We ran r²SCAN on MgAg2SiS2TeSe (Cc) and found that its direction-averaged hole mass m_h (harmonic mean) is 0.722 m_0 and its 50th-percentile optical transition energy is 4.556 eV.
We ran GGA-PBEsol on Pd6CuIn2 (#12) and found that its volume is 15.3 Å³ per atom.
When C2H6O6 (P21/c) (at 1.5 GPa) is calculated with r²SCAN+D3(BJ), the lowest ω_opt(Γ) (< 0 if imaginary) is 72.78 1/cm.
When TaGa2O4 (Imma) is calculated with BEEF-vdW, the average DOS within approximately ±0.4 eV of the Fermi level is 0.197 states/eV per atom.
We ran AM05 on Hf2InP (P63/mmc) and found that its average DOS within approximately ±0.2 eV of the Fermi level is 0.292 states/eV per atom.
We ran SevenNet-0 (machine-learned potential) on La2PbSnO6 (#146) and found that its volume is 16.9 Å³ per atom.
We ran vdW-DF2 on InHO (P-1) and found that its volume is 17.0 Å³ per atom.
We ran GGA-PBEsol on HfSnMo2O10 (#2) and found that its volume is 16.6 Å³ per atom.
We ran rSCAN on Nb4GaC2P (#187) and found that its average DOS within approximately ±0.2 eV of the Fermi level is 0.359 states/eV per atom.
When Sc3As2Te (#164) is calculated with r²SCAN, the average DOS within approximately ±0.2 eV of the Fermi level is 0.280 states/eV per atom, the Hill shear modulus is 55.49 GPa, the polycrystalline Young's modulus (Hill) is 135.9 GPa, the elastic constant C11 is 154.4 GPa, the elastic constant C12 is 42.43 GPa and the elastic constant C13 is 51.84 GPa.
We ran GGA-PBEsol on CsSbF4 (#5) and found that its Hill shear modulus is 5.03 GPa, its polycrystalline Young's modulus (Hill) is 13.64 GPa, its ν (Hill average) is 0.355, its aggregate compressional wave velocity V_P is 2.303 km s⁻¹ and its polycrystalline transverse sound velocity is 1.091 km s⁻¹.
When Rb2SnBrI3 (#107) is calculated with HSE, the calculated E_g^dir is 1.338 eV.
We ran LDA on Mg2Sc2Nb (#139) and found that its average DOS within approximately ±0.2 eV of the Fermi level is 0.995 states/eV per atom.
We ran r²SCAN on rhombohedral Bi (R-3m) (+0.75% uniaxial strain along [11-20]) and found that its cell parameter a is 4.535 Å, its unit-cell edge length c is 12.31 Å, its density is 9.446 g cm⁻³, its mean nearest-neighbour distance is 3.072 Å, its shortest bond length from Bi to its first coordination sphere is 3.072 Å and its longest Bi bond length in the first coordination shell is 3.627 Å. Experiment gives unstrained Bi (R-3m) a = 4.546, c = 11.862 Å (diffraction) and a density of 9.78 g/cm³.
We ran r²SCAN+D3(BJ)-ATM on C7H4BrNO (#4) and found that its electron effective mass m* is 5.48 m_0.
We ran GGA-PBEsol on MgMnRu4Ga2 (#123) (P = 7.5 GPa) and found that its average DOS within approximately ±0.2 eV of the Fermi level is 0.800 states/eV per atom, its DOS spin polarization near E_F is 8.06 %, its largest single-site spin moment (m_max) is 2.407 μB, its magnetocrystalline anisotropy K per atom (K > 0 for an easy axis) is 0.014 meV atom⁻¹, its magnetocrystalline anisotropy energy density (positive for an easy axis) is 0.169 MJ/m³ and its orbital moment m_orb of the most strongly magnetic element is 0.029 μB.